Calculated properties

HSE06@PBE predicts that Sr₄Bi₂O (I4/mmm, tetragonal) has a computed electronic band gap of 1.57 eV.

GGA-PBE predicts that CsFeS₂ (Immm, orthorhombic) (+1.5% uniaxial strain along [010], other dimensions held) (remark: doubtful: it relaxed to a cell whose proportions differ from the given one's by over 8%) has a computed electronic band gap of 0.77 eV.

RPBE predicts that stishovite (SiO₂) (P4₂/mnm, tetragonal) (+1.2% shear strain between [001] and [100]) has a computed electronic band gap of 5.10 eV. Experiment gives unstrained SiO2 (P42/mnm) an optical gap of 8.75 eV (single crystal, 290 K, optical absorption threshold).

GGA-PBE gives Ni₂Si₅ (P4/mmm, tetragonal) a computed electronic band gap of 0.00 eV.

GGA-PBEsol predicts that Sr₂HfSnO₆ (Fm3̄m, cubic) has a computed electronic band gap of 3.99 eV.

GGA-PBE predicts that Zn₄SSe₂Te (I4̄, tetragonal) (+1.5% uniaxial strain along [100]) has a computed electronic band gap of 1.11 eV.

optB88-vdW gives WMoAsP (Pmm2, orthorhombic) (+4.5% uniaxial strain along [010]) a computed electronic band gap of 0.00 eV.

HSE06@PBE predicts that CdSnF₆ (R3̄, rhombohedral) has a computed electronic band gap of 5.91 eV.

PBE0@PBE predicts that Pb₃TeO₆ (Cmcm, orthorhombic) has a computed electronic band gap of 2.62 eV.

GGA-PBEsol predicts that Hf6CoNi3Si6 (Cm) (-0.75% biaxial strain in the (001) plane) has a computed electronic band gap of 0.00 eV.

GGA-PBE predicts that rock-salt HoSb has a computed electronic band gap of 0.00 eV.

PBE+D3 gives B₂NP (P6̄m2, hexagonal) (at 3 GPa) a computed electronic band gap of 0.00 eV.

r²SCAN gives NbWMo2S8 (Pmm2) (-1% uniaxial strain along [010]) a computed electronic band gap of 0.00 eV.

GGA-PBE gives BaSrV₂O₆ (Fm3̄m, cubic) a computed electronic band gap of 0.00 eV.

GGA-PBEsol predicts that HfRuSi (F4̄3m, cubic) (on the lattice of VRuSi) has a computed electronic band gap of 0.00 eV.

HSE06@PBE gives beta-TaNO (P21/c) (-3.6% uniaxial strain along [001]) a computed electronic band gap of 3.11 eV. In experiments on unstrained TaNO (P21/c), the band gap is 2.4 eV (powder, metal-loaded photocatalyst).